Computed values

Fe₃Ti₂P₂ in R3m, no. 160, using the Ti₂Ru₃P₂ cell parameters | r2SCAN0+SOC | calculated smallest direct gap: 2.559 eV
Cd3BeN2O in P4/mmm | HSE06 | density of states within about 0.2 eV of the Fermi energy: 0.060 states/eV per atom
BaPb2MgO in P4/mmm | PBEsol | formation energy: -0.70 eV atom⁻¹
defect chalcopyrite CdIn2Te4 in I-4, at 3 GPa | PET-MAD-S 1.6 (machine-learned potential) | lattice thermal conductivity at 300 K, averaged over x, y and z: 2.654 W/m·K | phonon thermal conductivity κ_ph in the plane normal to c at 300 K: 2.688 W/m·K | phonon thermal conductivity along the c-axis at 300 K: 2.588 W/m·K | Tr(κ_L)/3 at 300 K with zero isotopic mass variance: 2.687 W/m·K; vs experimental value: CdIn2Te4 (I-4) at ambient pressure: thermal conductivity 1.2 W/(m K) (300 K)